We ran r2SCAN+SOC on ScMg₂LiSe₄ [P2/m] and found that its valence-band spin splitting is 0.00 meV, its α (VB spin splitting) is 0.00 eV Å, its magnitude of the conduction-band spin splitting is 0.00 meV and its spin-splitting coefficient αCB is 0.00 eV Å.
When NiK₂TeO₆ [R3] is calculated with r2SCAN+U, the in-plane (ab) hole effective mass is 14 m_e.
We ran r²SCAN on CoLa₅Si₂ [Pbam] and found that its 5d-projected local density of states at the Fermi level per eV per lanthanum atom is 0.74, its 4f-projected local density of states at the Fermi level per eV per lanthanum atom is 0.080, its 3d-projected local density of states at the Fermi level per eV per cobalt atom is 0.28 and its 3p-projected local density of states at the Fermi level per eV per silicon atom is 0.24.
When Ni₂RbTe₃ [P-3m1] is calculated with r2SCAN+rVV10, the volume per atom is 29 Å³ per atom.
When InBiCaBr₆ [P-31c] is calculated with r2SCAN shifted to the HSE06 gap+SOC, the n(0) is 2.17, the clamped-ion dielectric permittivity ε(∞) is 4.70, the RI at 589 nm is 2.54, the double refraction at long wavelengths is 0.000, the optical birefringence at 589 nm is 0.004 and the direct absorption onset at α = 1 μm⁻¹ is 2.04 eV.
Experiment gives BeAgPO4 (P21/c) a volume of 11.12 Å³/atom (diffraction). We ran r²SCAN on BeAgPO₄ [I-4] and found that its volume per atom is 12 Å³ per atom.
When Al₅CoHf [P4/mmm] is calculated with r²SCAN, the bulk modulus B0 is 124 GPa.
When NpEuO₃ [Pnma] is calculated with r2SCAN+U, the calculated direct band gap is 0.27 eV and the calculated electronic band gap Eg with SOC included is 0.08 eV.
We ran r²SCAN on MgAgF₃ [R-3] and found that its average Bader volume per Ag atom is 18.9 Å³, its average Bader volume per Mg atom is 4.5 Å³ and its average Bader volume per F atom is 14.3 Å³.
We ran r2SCAN+rVV10 on SbTeSe₄ [P2/m] and found that its Se 4p PDOS per atom integrated over occupied states is 4.4 and its selenium 4p band centre (filled states only, Fermi level at zero) is -2.82 eV.
When Sc11Si10 [I4/mmm] is calculated with r²SCAN, the 3d-projected local density of states at the Fermi level per eV per scandium atom is 0.88 and the 3p-projected local density of states at the Fermi level per eV per silicon atom is 0.17.
We ran r²SCAN on Sn₄Pd₂Mg₅ [Pbam] and found that its ωp is 5.43 eV, its square root of the mean-square Fermi velocity is 8.71 ×10⁵ m/s, its ρ·λ is 15.8 ×10⁻¹⁶ Ω m², its plasma frequency along the direction where it is lowest is 3.76 eV, its ωp,max is 7.42 eV and its best-axis ρλ is 9.39 ×10⁻¹⁶ Ω m².
We ran r²SCAN on NiTi₄Hf [P4/mmm] and found that its volume per atom is 17 Å³ per atom.
Measurements on Fe2Sr2O5 (Ima2) find a volume of 13.57 Å³/atom (diffraction). When Fe₂Sr₂O₅ [Fmmm] is calculated with r2SCAN+U, the volume per atom is 14 Å³ per atom.
When Ir₇Hf [Fm-3m] is calculated with r²SCAN, the nearest-neighbour Hf–Ir distance is 2.75 Å and the nearest-neighbour Ir–Ir distance is 2.75 Å.
We ran r2SCAN+rVV10 on C₁₁H₁₈CdO₁₀ [P-1] and found that its C24 is -5.1 GPa, its C25 is -4.7 GPa, its C26 is 4.2 GPa, its C34 is -1.9 GPa, its C35 is -19.2 GPa and its C36 is 0.0 GPa.
We ran r²SCAN on ZnPtPd₂ [P4/mmm] and found that its imaginary part of the interband dielectric function at 0.5 eV is 54, its imaginary part of the interband dielectric function at 0.75 eV is 44, its imaginary part of the interband dielectric function at 1 eV is 34, its imaginary part of the interband dielectric function at 1.25 eV is 27, its imaginary part of the interband dielectric function at 1.5 eV is 23 and its imaginary part of the interband dielectric function at 2 eV is 16.
We ran r²SCAN on Mn₂₄Ti₅ [I-43m] and found that its average Bader volume per Ti atom is 11.3 Å³ and its average Bader volume per Mn atom is 14.8 Å³.
We ran r²SCAN on Cu₂RuTi₃ [P4/mmm] and found that its volume per atom is 14 Å³ per atom.
When TiY₂Tl₂S₆ [C2/m] is calculated with r2SCAN+SOC, the valence-band spin splitting is 0.00 meV, the α (VB spin splitting) is 0.00 eV Å, the magnitude of the conduction-band spin splitting is 0.00 meV and the spin-splitting coefficient αCB is 0.00 eV Å.
We ran r²SCAN on SrAuIn5 [P4/mmm] and found that its EFG tensor eigenvalue Vzz for Sr is 1.36 ×10²¹ V/m², its quadrupole asymmetry parameter for strontium is 0.00, its magnitude of the Sr quadrupole coupling constant is 10.0 MHz and its highest Sr NQR frequency is 1.67 MHz.
When Np₃AcTl₂O₁₂ [C2/m] is calculated with r2SCAN+U, the nearest-neighbour Np–O distance is 1.85 Å, the nearest-neighbour Tl–O distance is 2.65 Å and the nearest-neighbour Ac–O distance is 2.75 Å.
We ran r²SCAN on MnNb₂Ta₂ [I4/mmm] and found that its resistivity × MFP, worst axis is 12.9 ×10⁻¹⁶ Ω m².
We ran r2SCAN+rVV10 on C₁₃H₉BCl₃N [P-1] and found that its electron density-of-states effective mass is 3.3 m_e, its effective DOS Nc (T = 300 K) is 1.5e+20 cm⁻³, its ΔE to next CB is 0.14 eV, its mh* is 18 m_e, its hole density-of-states effective mass is 11 m_e and its effective density of states at the valence band edge at 300 K is 9.7e+20 cm⁻³.
We ran r²SCAN on AmTaO2N [Ama2] and found that its resistivity × MFP, worst axis is 364 ×10⁻¹⁶ Ω m².
We ran r²SCAN on Mg6Rh2Ir [P-3m1] and found that its EFG tensor eigenvalue Vzz for Rh is -1.66 ×10²¹ V/m² and its quadrupole asymmetry parameter for rhodium is 0.00.
We ran r2SCAN+rVV10 on Rb2S5 [P212121] and found that its hole effective mass along the a axis is 3.9 m_e, its mh* along b is 4.9 m_e and its hole effective mass along the c axis is 34 m_e.
We ran r2SCAN+rVV10 on LaMgSb2 [P4/nmm] and found that its average interband ε₂ between 800 and 2500 nm is 19.
We ran r²SCAN on Al₇Cu₅Hf [Imm2] and found that its average Bader charge of Hf is 1.25 e, its average Bader charge of Cu is -1.44 e and its average Bader charge of Al is 0.85 e.
We ran r²SCAN on In₂GeS [I-42d] and found that its r2SCAN band gap without spin-orbit coupling is 0.41 eV.
We ran r²SCAN on Zn₂K₃RbH₈ [P-3m1] and found that its calculated direct band gap is 3.59 eV.
We ran r2SCAN+U on NbTiBa₂O₆ [Fm-3m] and found that its ωp is 3.32 eV, its square root of the mean-square Fermi velocity is 4.87 ×10⁵ m/s, its ρ·λ is 22.1 ×10⁻¹⁶ Ω m² and its spin polarisation of the current is 44 %.